First-principles data

compound	space group	system	experimental value	theory	remark	calculated band gap [eV]
Zr2Pr2O5S2	I4/mmm	-	-	HSE12	-	3.4
Pd2BaO3	Cmmm	-	-	DFT-r2SCAN	-	0.0
V2Se3	P-31c	-	-	DFT-r2SCAN	-	0.0
Sn8PdAgNi4	C2/m	(001) in-plane biaxial strain of -3%	-	vdW-DF-cx	-	0.0
GaFeO4	I41md	(001)-plane biaxial strain: +1.6%, cell clamped out of plane	-	HSE12s	-	0.0
Ba2IrO4	P4/mmm	-	Ba2IrO4 (I4/mmm): band gap 0.11 eV (film, 295 K, optical absorption edge)	DFT-PBEsol	doubtful: the gap is so narrow that the bands may be crossed or inverted	0.1
α-molybdenum trioxide	Pnma	(100) in-plane biaxial strain of +0.8%	unstrained MoO3 (Pnma): band gap 2.9 eV (direct)	DSH	-	4.0
Nb5Ge	P-62m	-	-	DFT-HSE06	-	0.0
MoTiNbSe6	P3m1	-	-	DFT-HSE06	-	0.0
CO	Pnma	at 2 GPa	-	DD-r2SCANH	-	10.2
Sn3W2S3Se7	P3m1	-	-	DFT-HSE06	-	0.0
CrV2WN4	Cmmm	-	-	DFT-HSE06	-	0.0
CaLaY2Te4	P2/m	+1.6% uniaxial strain along [001]	-	rev-vdW-DF2	-	0.0
Ir3PuB2	P6/mmm	(0001) in-plane biaxial strain of +1.6%	-	DFT-PBEsol	-	0.0
C2H4N2Te2	P21/c	-	-	MS1	-	1.3
HfSrBaS4	Cmcm	-	-	AK13	-	1.5